Calculated properties

AgP2F12 [P-1]
functional: rVV10
volume: 12.5 Å³/atom

Bi₂Ti [Fddd, No. 70]
functional: PET-OMat-S (machine-learned potential)
lowest optical phonon at the zone centre (negative if imaginary): 45.53 cm⁻¹

Sn₂PdZr₆ [P31m, No. 157], Sb substituting for Sn (Sb_Sn), 1 in 6
functional: r2SCAN+SOC
remark: doubtful: it includes the strain energy of another functional's geometry
substitution energy: -0.70 eV

orthorhombic MgGeN2 [Pna21], Pd substituting for Ge, 1 in 8
functional: DFT (PBEsol)
substitution energy: 5.62 eV

SnGe₄Si₉ [R3m, No. 160], neutral Si vacancy defect (Vac_Si) (site 8 of 9), 42-atom cell
functional: OFR2
density of states within about 0.4 eV of the Fermi level: 0.129 states/eV per atom

Ga₆Mg₂Ba [Immm, No. 71]
functional: r2SCAN+SOC
remark: doubtful: it includes the strain energy of another functional's geometry
energy of formation: -0.31 eV/atom

IrRbTe₂ [R3̄m, No. 166]
functional: DFT (PBEsol)
volume: 28.5 Å³/atom

ZnAu₂Pt [P4mm, No. 99]
functional: hybrid DFT (HSE06)
bulk modulus: 157 GPa

GaZnPdRu [F4̄3m, No. 216]
functional: DFT (r2SCAN)
density of states within about 0.2 eV of the Fermi level: 0.331 states/eV per atom
mean Fermi velocity: 6.529 10⁵ m/s

Ni₃Pd₂Co₂ [Imm2, No. 44], (010) surface plane, 8.8 Å film
functional: DFT-LDA
work function: 4.88 eV

face-centered cubic Ir
functional: r2SCAN+rVV10
density of states within about 0.4 eV of the Fermi level: 0.888 states/eV per atom

PdRb₂F₂Cl₂ [Pmm2, No. 25], neutral F vacancy defect (Vac_F), 28-atom cell
functional: optPBE-vdW
net spin moment of the cell: 0.999 μB
largest spin moment on one atom: 0.582 μB

WTe2 [Pmn21]
functional: r2SCAN+rVV10
lattice constant a: 3.502 Å
lattice constant b: 6.274 Å
lattice constant c: 14.36 Å
density: 9.241 g/cm³
mean distance to the nearest neighbour: 2.744 Å
mean spacing of the layers: 7.181 Å
measured: a = 6.282, b = 3.496 Å (orthorhombic Td, (literature setting, quoted experimental lattice constant, on the paper's own axes), density = 9.43 g/cm³ (orthorhombic, 298 K)

NiAuSn4 [P4/mmm], (101) surface, 3.7 Å film
functional: DFT (r2SCAN)
work function: 4.34 eV

Sn₄Au₄Cu₃Ag [C2/m, No. 12]
functional: DFT (r2SCAN)
density of states within about 0.4 eV of the Fermi level: 0.292 states/eV per atom

Fe3Ge [Fm-3m]
functional: N12
density of states within about 0.4 eV of the Fermi level: 0.932 states/eV per atom
spin polarisation near the Fermi level: -2.57 %
largest spin moment on one atom: 2.439 μB
measured: Fe3Ge (Pm-3m): ordered moment = 2.2 μB (for Fe, by magnetisation measurements)

Sc₃Si [Pnma, No. 62], (001) surface plane, 8.4 Å film
functional: DFT (r2SCAN)
mean distance to the nearest neighbour: 2.745 Å
distance between the film's outermost nuclei: 7.210 Å
shortest distance between two atoms: 2.686 Å

sudovikovite (PtSe₂), neutral N in an interstitial position (Nᵢ), 27-atom cell
functional: r2SCAN+D3(BJ)-ATM
density of states within about 0.4 eV of the Fermi level: 0.218 states/eV per atom

AuNbHf [P4/nmm, No. 129], (100) surface plane, 6.8 Å film
functional: DFT (PBEsol)
work function: 3.84 eV

ZnNb₄Ti₄ [I4/mmm, No. 139], (100) surface plane, 9.4 Å film
functional: hybrid DFT (HSE06)
theoretical band gap: 0.00 eV

Ga₆Ti₅Hf [Immm, No. 71]
functional: DFT (PBEsol)
remark: without LO-TO splitting
top optical phonon: 280 cm-1

AlCuNiZr [P6̄m2, No. 187], (112̄0) surface plane, 6.2 Å film
functional: hybrid DFT (HSE06)
theoretical band gap: 0.00 eV

Nb3WCN3 [P3m1]
functional: DFT (PBEsol)
density of states within about 0.4 eV of the Fermi level: 0.181 states/eV per atom

Rb2Na2Cd2Te3Se [Pm]
functional: SevenNet-0 (machine-learned potential)
shear modulus (Hill average): 4.42 GPa
Young's modulus (Hill average): 11.62 GPa
highest zone-centre vibration of the computed cell: 165.7 cm⁻¹
Poisson's ratio (Hill average): 0.315
longitudinal speed of sound in a polycrystal: 1.988 km/s
transverse speed of sound in a polycrystal: 1.033 km/s